Computed values

CsCl-type CsI in Pm-3m | r2SCAN | theoretical minimum vertical gap between the valence and conduction bands 4.60 eV [measured: band gap 6.4 eV (host lattice of activated phosphor)]
triclinic NiCoO2F in #2 | HSE06 | theoretical minimum vertical gap between the valence and conduction bands 3.74 eV
HfZrI4 in P21/m | HSE06 | theoretical minimum vertical gap between the valence and conduction bands 0.78 eV
Na2PtF4 in P4/mmm | HSE06 | theoretical minimum vertical gap between the valence and conduction bands 3.09 eV | D_calc 5.11 g/cm^3 | signed distance to the hull of all other phases (positive above) 119 meV per atom
tetragonal LiZn2AlSe4 in #121 | HSE06 | theoretical minimum vertical gap between the valence and conduction bands 3.16 eV
monoclinic NdTmS3 in #11 | HSE06 (remark: 4f levels left out) | theoretical minimum vertical gap between the valence and conduction bands 1.34 eV
Cs2LiLuF6 in Fm-3m | HSE06 | theoretical minimum vertical gap between the valence and conduction bands 9.41 eV
cubic KLi2LaF6 in #225 | HSE06 | theoretical minimum vertical gap between the valence and conduction bands 8.27 eV | D_calc 4.58 g/cm^3 | signed distance to the hull of all other phases (positive above) 118 meV per atom
tetragonal Mg2SiS4 in #82 | HSE06 | theoretical minimum vertical gap between the valence and conduction bands 4.28 eV
tetragonal Na4Au2O in #139 | HSE06 | theoretical minimum vertical gap between the valence and conduction bands 1.95 eV
cubic Na2Sn2Te3 in #199 | HSE06 | theoretical minimum vertical gap between the valence and conduction bands 1.03 eV
trigonal LiMgAlF6 in #149 | r²SCANh | theoretical minimum vertical gap between the valence and conduction bands 10.10 eV | D_calc 3.28 g/cm^3 | signed distance to the hull of all other phases (positive above) 10 meV per atom
hexagonal nickelous oxide in #194 | r²SCAN+U | theoretical minimum vertical gap between the valence and conduction bands 3.36 eV [measured: NiO (R-3m): band gap 4.0 eV (powder, O K-edge x-ray emission and absorption)]
NaGe2N3 in Cmc21 | HSE06 | theoretical minimum vertical gap between the valence and conduction bands 4.13 eV
monoclinic tellurium(IV) oxide in #4 | HSE06 | theoretical minimum vertical gap between the valence and conduction bands 4.91 eV | bandgap calculated with spin–orbit coupling (SOC) 4.69 eV | D_calc 5.40 g/cm^3 | signed distance to the hull of all other phases (positive above) 32 meV per atom [measured: TeO2 (alpha-TeO2 (paratellurite), P41212): smallest direct gap 3.79 eV (powder, diffuse reflectance spectroscopy); TeO2 (amorphous): optical gap 3.79 eV (bulk glass); TeO2 (paratellurite, P41212): density 5.99 g/cm³ (298 K)]
RbNiCrF6 in F-43m | r2SCAN | theoretical minimum vertical gap between the valence and conduction bands 3.01 eV
KBeGaAs2 in I-4m2 | HSE06 | theoretical minimum vertical gap between the valence and conduction bands 1.15 eV
PdCrF6 in P-1 | r²SCAN+U | theoretical minimum vertical gap between the valence and conduction bands 0.79 eV
Ba2AgWO6 in C2/m | r2SCAN | theoretical minimum vertical gap between the valence and conduction bands 0.48 eV
hexagonal KBaBi in #189 | HSE06 | theoretical minimum vertical gap between the valence and conduction bands 0.52 eV | D_calc 4.70 g/cm^3 | signed distance to the hull of all other phases (positive above) 73 meV per atom
Tl2Mg(CO3)2 in R-3m | HSE06 | theoretical minimum vertical gap between the valence and conduction bands 4.78 eV
TlSe-type TlInS2 in I4/mcm | HSE06 | theoretical minimum vertical gap between the valence and conduction bands 1.53 eV | D_calc 6.00 g/cm^3 [measured: TlInS2 (layered, C2/c): smallest direct gap 2.58 eV (10 K, absorption and reflection spectroscopy)]
hexagonal LiIrP2 in #194 | HSE06 | theoretical minimum vertical gap between the valence and conduction bands 0.61 eV
orthorhombic CuFeI4 in #23 | r²SCAN+rVV10 | theoretical minimum vertical gap between the valence and conduction bands 1.01 eV